DFT results

We ran PBEsol on Co8NiPd [Pmmm] (1 + 1 superlattice) and found that its magnetic moment is 1.42 Bohr magnetons per atom.

We ran r²SCAN on Co2NiCuIn4 [Pmm2] and found that its magnetic moment is 0.25 Bohr magnetons per atom.

We ran PBEsol on Cd3Co2Mg4Zn3 [#166] (SL with (m, n) = (2, 2)) and found that its magnetic moment is 0.11 Bohr magnetons per atom.

We ran optPBE-vdW on CoPtRhW [#40] (SL with (m, n) = (1, 1)) and found that its magnetic moment is 0.20 Bohr magnetons per atom.

We ran HSE06 on a sheet of Mn2SSe2 and found that its magnetic moment is 1.60 Bohr magnetons per atom.

We ran r²SCAN on Co8MoPt2W [#115] (SL with (m, n) = (1, 1)) (remark: doubtful) and found that its magnetic moment is 1.01 Bohr magnetons per atom.

When MnPdAl2 [P4/mmm] is calculated with PBEsol, the magnetic moment is 0.50 Bohr magnetons per atom.

When CoLaPSi [#129] is calculated with PBEsol, the magnetic moment is 0.08 Bohr magnetons per atom.

We ran OFR2 on Co2Fe4GeSi [#115] (SL with (m, n) = (1, 1)) and found that its magnetic moment is 1.26 Bohr magnetons per atom.

When CGeMnZr [#187] is calculated with PBEsol, the magnetic moment is 0.27 Bohr magnetons per atom.

When PtPdNiGa [Pmmm] is calculated with PBEsol+SOC, the magnetic moment is 0.10 Bohr magnetons per atom.

We ran MS0 on Ag2Al2Cu2MnZn [#99] (SL with (m, n) = (1, 1)) and found that its magnetic moment is 0.49 Bohr magnetons per atom.

We ran r²SCAN on Heusler Co2FeGa and found that its magnetic moment is 1.29 Bohr magnetons per atom. When it is measured, the saturation moment per atom is 1.29 μB.

When TaTiMn4B2 [Amm2] (1 + 1 superlattice) is calculated with mBEEF, the magnetic moment is 0.32 Bohr magnetons per atom.

When CoGaMnRh [#216] is calculated with HSE06, the magnetic moment is 1.27 Bohr magnetons per atom. When CoGaMnRh (alloy, Fm-3m) is measured, the saturation moment per atom is 0.8475 μB (5 K, SQUID magnetometry).

We ran PBEsol on CoNiPd4 [#129] and found that its magnetic moment is 0.70 Bohr magnetons per atom.

When Fe2GaTi [#123] is calculated with PBEsol, the magnetic moment is 0.11 Bohr magnetons per atom.

We ran v2-sregTM on NbVFe [P4/mmm] (1 + 1 superlattice) (remark: doubtful) and found that its magnetic moment is 0.15 Bohr magnetons per atom.

We ran PBEsol on CCuInTbY [#47] (SL with (m, n) = (3, 3)) and found that its magnetic moment is 1.22 Bohr magnetons per atom.

We ran PBEsol on As2Eu4O [#139] and found that its magnetic moment is 4.00 Bohr magnetons per atom.

When Ni4Ti [#166] is calculated with PBEsol, the magnetic moment is 0.24 Bohr magnetons per atom.

We ran r²SCAN on LiSmTe2 [#166] and found that its magnetic moment is 1.27 Bohr magnetons per atom.

When AlFe4GaTi2 [#123] (SL with (m, n) = (1, 1)) is calculated with WC, the magnetic moment is 0.13 Bohr magnetons per atom.

We ran WC on CoRhZr4 [#123] (SL with (m, n) = (1, 1)) and found that its magnetic moment is 0.10 Bohr magnetons per atom.